Calculated properties

Ga5AlN6 (gallium aluminum nitride) in C222, No. 21
functional: HSE
calculated width of the largest electronic gap close to EF: 3.410 eV
calculated HOMO-LUMO gap: 3.410 eV

Cu2HgSnS4 (copper mercury tin sulfide) in I-42m, No. 121, Pb_Sn, 1 out of 4
functional: PBEsol0
calculated width of the largest electronic gap close to EF: 0.852 eV
calculated HOMO-LUMO gap: 0.852 eV
expt.: undoped Cu2HgSnS4 (I-42m): band gap = 0.9 eV (powder, diffuse reflectance)

PtI3 in C2/c, Ir substituting for Pt (6-fold site), 1 in 8
functional: LDA
calculated width of the largest electronic gap close to EF: 0.283 eV
calculated HOMO-LUMO gap: 0.000 eV

hexagonal La2O3 in P-3m1, No. 164, Se_O (4-fold site), 1 out of 27
functional: r²SCAN+D3(BJ)-ATM
calculated width of the largest electronic gap close to EF: 3.598 eV
calculated HOMO-LUMO gap: 3.598 eV
expt.: undoped La2O3 (P-3m1): band gap = 6.0 eV (approximate)

PbZnS2 (lead zinc sulfide) in P3m1, No. 156
functional: r²SCAN+D3(BJ)
calculated width of the largest electronic gap close to EF: 0.467 eV
calculated HOMO-LUMO gap: 0.467 eV

Al5InP2As4 in Pm, No. 6, Pb_In, 1 out of 4
functional: r²SCAN
calculated width of the largest electronic gap close to EF: 0.970 eV
calculated HOMO-LUMO gap: 0.000 eV

CaTi2O4-type Al2MgO4, Ag_Mg, 1 out of 10
functional: HSE
calculated width of the largest electronic gap close to EF: 3.894 eV
calculated HOMO-LUMO gap: 2.413 eV
total spin moment per cell: 1 μ_B
maximum local spin moment: 0.500 μ_B

Ag2GeTe3 in Cc, No. 9, Nb_Ge, 1 out of 6
functional: PBE0
remark: doubtful
calculated width of the largest electronic gap close to EF: 1.062 eV
calculated HOMO-LUMO gap: 1.062 eV
expt.: undoped Ag2GeTe3 (phase not stated): band gap = 0.25 eV (thermal gap, transport)